DFT results

Co5Ir (space group P4/mmm), -1.5% biaxial strain in the (001) plane by DFT (r2SCAN) -> calculated Eg 0.00 eV
Ag1 Au1 Ni1 Sb1 (space group P3m1) by hybrid DFT (HSE06) (remark: doubtful: the cell is unstable against strain in DFT) -> elastic stiffness constant C11 94.59 GPa, elastic stiffness constant C12 84.14 GPa, elastic stiffness constant C13 70.16 GPa, elastic stiffness constant C33 91.61 GPa, elastic stiffness constant C44 -323.5 GPa
O4 Sc6 Te1 (space group C2/m) by hybrid DFT (HSE06) -> calculated Eg 0.00 eV
Ga1 Pt2 Sc1 (space group Cmcm) by HSE03 -> N(E) within ~0.2 eV of EF 0.356 states/eV per atom
Co5 Nb2 W1 (space group Imm2), in the Nb₂WMo₅ lattice by DFT (r2SCAN) -> total magnetic moment per atom 1.20 μ_B/atom
Au2 Cl1 F3 (space group C2) by DFT (LDA) -> calculated Eg 0.00 eV
NaH6PO6 (space group P212121), at 2.5 GPa by DFT-PBEsol -> calculated lowest direct bandgap 5.634 eV
Cd2 S2 Te1 Zn1 (space group P3m1), under uniaxial strain of -0.75% in the [11̄00] direction by PET-OMat-S (machine-learned potential) -> E(ε) − E(0) 0.209 meV/atom, uniaxial normal stress (compression negative) -0.325 GPa
BaMgPH (space group P4/nmm) by SevenNet-0 (machine-learned potential) (remark: without LO-TO splitting) -> top zone-centre optical mode 735 cm-1
bcc elemental iron (space group Im3̄m) by PBEsol+DMFT -> highest long-lived on-site d-electron moment in the paramagnetic (PM) phase 1.633 μ_B, maximum instantaneous local moment of a d shell 2.273 μ_B
SbOBr (antimonyl bromide) (space group P4/nmm), +4.5% biaxial strain in (001), no Poisson relaxation by PET-OMAD-S+D3(BJ) (machine-learned potential) (remark: doubtful: it relaxed to a cell whose proportions differ from the given one's by over 8%) -> E(ε) − E(0) 42.72 meV/atom, direction-averaged in-plane stress σip (positive for tension) 7.292 GPa
Sr2Au4AgSn3 (space group P-4m2), +1% biaxial strain in the (001) plane by v2-sregTM -> N(E) within ~0.2 eV of EF 0.357 states/eV per atom
Cu1 In1 Sb1 (space group I4mm) by DFT-PBEsol (remark: doubtful) -> average band velocity magnitude at EF 9.338 10⁵ m/s
Cr1 Pd2 Te4 (space group C2/m), FM configuration by DFT (LDA) (remark: doubtful) -> total magnetic moment per atom 0.30 μ_B/atom
shcherbinaite (vanadia) by DD-RSH-CAM -> calculated Eg 4.29 eV [expt.: optical gap 2.3 eV (orthorhombic layered (Pmmn), single crystal, 300 K, transmission EELS)]
Nb3 S4 Se4 Ti1 (space group P3m1) by rVV10 -> ΔHf -1.02 eV per atom
CeV2 (space group P6/mmm) by DFT-PBEsol -> atomic volume 18.1 Å³/atom
ordered Ge₂.₅Si₁.₅C₃ (space group Cm), biaxially strained by -1% in the (001) plane by DFT-PBEsol -> atomic volume 12.6 Å³/atom
CsCl-type caesium bromide, biaxially strained by -2.4% in the (110) plane by vdW-DF2 -> electron effective mass 0.31 m_e
Ga1 Mg1 Ru1 (space group Amm2) by DFT-PBEsol -> compression modulus 134 GPa
F1 Rb3 S1 (space group Pm3̄m) by DFT (r2SCAN) -> ΔHf -1.84 eV per atom
Ni2 O10 P2 U1 (space group P1̄) by PET-OMat-S (machine-learned potential) -> compression modulus 95 GPa
gamma-selenium(IV) oxide, -3% biaxial strain in (001), no Poisson relaxation by rev-vdW-DF2 (remark: doubtful) -> electron effective mass 1.84 m_e
scheelite lutetium vanadate, +1.6% biaxial strain in (001), no Poisson relaxation by DFT-PBEsol (remark: doubtful) -> mh* (harmonic average over directions) 2.126 m_e